DFT results

When orthorhombic carbon disulfide (Cmce, orthorhombic) (-2.4% (001) biaxial strain) is calculated with rVV10, the average volume per atom is 24.4 Å³/atom.
When tetragonal Nb5Se4 (I4/m, tetragonal) (+3% (110) biaxial strain) is calculated with r²SCAN, the average volume per atom is 19.7 Å³/atom.
We ran r²SCAN on Cs2Rb2KCuSb2 (R-3m) (+1% biaxial strain in the (10-10) plane) and found that its average volume per atom is 41.7 Å³/atom.
When Zn2SiO4 (I-42d) (at 7.5 GPa) is calculated with HSE06, the average volume per atom is 11.0 Å³/atom. In the lab, Zn2SiO4 (R-3) at ambient pressure shows a volume of 12.52 Å³/atom (diffraction).
We ran LDA on tetragonal KAlSe2 (I-42d, tetragonal) and found that its average volume per atom is 26.8 Å³/atom.
When trigonal GaSc3N3As (P3m1, trigonal) is calculated with PBEsol, the average volume per atom is 15.9 Å³/atom.
When trigonal BaCuSO6 (P312, trigonal) is calculated with PBEsol, the average volume per atom is 12.7 Å³/atom.
When monoclinic Sn3Cl8 (P21/c, monoclinic) is calculated with r2SCAN+rVV10, the average volume per atom is 27.0 Å³/atom.